ScAlIn2O6 (R3, #146), -1.2% biaxial strain parallel to (10-10) / PET-OMAD-S (machine-learned potential) / mean atomic volume 11.1 Å³/atom
ordered Cd0.5Zn0.5SiO3 (R3, #146) / PBEsol / calculated band gap 2.98 eV
Fe3Ni5Pt8 (Amm2, #38) / PBEsol / net magnetization 0.93 Bohr magnetons per atom
ordered Ba0.5Sr0.5ZrO3 (R3m, #160) / PBEsol / enthalpy of formation -3.39 eV/atom
CaZnO2 (P3m1, #156) / MACE-MPA-0 (machine-learned potential) / mean atomic volume 15.2 Å³/atom
cubic perovskite CaSnO3, P = 2.5 GPa / LAK / mean atomic volume 12.9 Å³/atom [measured: CaSnO3 (Pm-3m) at ambient pressure: volume = 10.97 Å³/atom (diffraction)]
Li2SnN2 (P-3m1) / PBE+D3 / calculated band gap 1.74 eV
ordered Sn0.125Ge0.125Si0.75O2 (C2, #5), +2% (010) biaxial strain, out-of-plane dimension fixed / PBEsol / elastic strain energy 1.011 meV atom⁻¹ / mean biaxial stress (tension positive) 0.770 GPa